Simulation summary

compound; space group; case; functional; remark; result; expt.
CrB-type NbB; -; -; PET-OMat-S (machine-learned potential); -; frequency of the lowest Γ-point optical mode (negative values denote imaginary frequencies) 215.9 1/cm; -
cubic SnTi3; Pm-3m; (001) in-plane biaxial strain of -0.8%; PET-OMat-S (machine-learned potential); -; "elastic strain energy 0.132 meV atom⁻¹; avg. in-plane stress (+ = tension) -0.087 GPa"; -
orthorhombic Ba4SeTe3; Cmmm; (001) in-plane biaxial strain of +1.6%; HSE; -; calculated lowest direct band-gap energy E_dir 2.363 eV; -
tetragonal Ir6SiGe; I-42m; uniaxial [001] strain of +0.75%; r²SCAN+SOC; -; "density of electronic states g(E) within roughly 0.2 eV on either side of the Fermi level 0.544 states/eV per atom; elastic strain energy 0.897 meV atom⁻¹; axial stress under uniaxial loading (tensile positive) 2.668 GPa"; -
orthorhombic Mo2WTa; Cmmm; -; r²SCAN; -; "electron-phonon mass enhancement parameter λ 0.207; electron mean free path λ (300 K) 22.81 nm"; -
thortveitite-type In2Ge2O7; C2/m; (001) plane strained biaxially by +1.5%, remaining dimensions unchanged; r²SCAN; -; total (electronic + ionic) dielectric constant 15.6; -
hexagonal GaTlSSe; P63mc; (0001) plane strained biaxially by +3.6%, remaining dimensions unchanged; SCAN+rVV10; -; "elastic strain energy 21.94 meV atom⁻¹; avg. in-plane stress (+ = tension) 3.177 GPa"; -
tetragonal ZnInY4; P4/mmm; -; SevenNet-0 (machine-learned potential); -; enthalpy of formation -0.32 eV atom⁻¹; -
CsInSe2; C2/c; -; r²SCAN; -; "mean high-frequency relative permittivity 4.078; n_avg (long-wavelength limit, mean over directions) 2.019"; -
cubic Ba4O3; P-43m; (111) in-plane biaxial strain of +3.6%; HSE; -; calculated electronic band gap 0.41 eV; -
orthorhombic PbGe3Si; Imm2; uniaxial [010] strain of -3%; GGA-PBEsol; without LO-TO splitting; highest-frequency Γ mode without LO–TO splitting 414 1/cm; -
CsAuF6; R-3; -; GGA-PBEsol; -; total (electronic + ionic) dielectric constant 5.2; -
orthorhombic WZrB4; Immm; -; PET-OMat-S (machine-learned potential); without LO-TO splitting; highest-frequency Γ mode without LO–TO splitting 807 1/cm; -
rhombohedral Lu2AsBi; R-3m; (0001) in-plane biaxial strain of -1.2%; PBEsol+D3; -; "density of electronic states g(E) within roughly 0.2 eV on either side of the Fermi level 0.195 states/eV per atom; average electron speed at the Fermi level 6.917 10⁵ m/s"; -
tetragonal MgSrS2; P4/mmm; -; r²SCAN+D4; -; enthalpy of formation -1.92 eV atom⁻¹; -
W3MoGeSi7; P4mm; -; GGA-PBEsol; -; "frequency of the lowest Γ-point optical mode (negative values denote imaginary frequencies) 89.87 1/cm; 300 K lattice-scattering resistivity in the basal plane 15.06 micro-ohm cm; phonon resistivity ρ_ph parallel to c at T = 300 K 10.51 micro-ohm cm; electron-phonon mass enhancement parameter λ 0.092; electron mean free path λ (300 K) 38.78 nm"; -
orthorhombic Rh4SrBaGe2As2; Amm2; -; HSE; -; enthalpy of formation -0.95 eV atom⁻¹; -
monoclinic Ga4Te5S; Cm; -; HSE; -; calculated electronic band gap 1.49 eV; -
VPd2; Immm; -2.4% uniaxial strain along [001]; rev-vdW-DF2; -; frequency of the lowest Γ-point optical mode (negative values denote imaginary frequencies) 134.7 1/cm; -
Cr3SnGe2; P6/mmm; -; HSE12s; -; calculated electronic band gap 0.00 eV; -
Mn3Si; Pm-3n; -; TM; doubtful; cell volume per atom 10.7 A^3/atom; Mn3Si (Fm-3m): volume 11.71 Å³/atom (diffraction)
trigonal HfNb2TaC4; P3m1; -; BEEF-vdW; -; enthalpy of formation -0.21 eV atom⁻¹; -
Fe2CoPtNi2; P4mm; -; r²SCAN; -; net magnetization 1.59 Bohr magnetons per atom; -
rhombohedral NaRbBr2; R-3m; -; r²SCAN+SOC; -; enthalpy of formation -1.96 eV atom⁻¹; -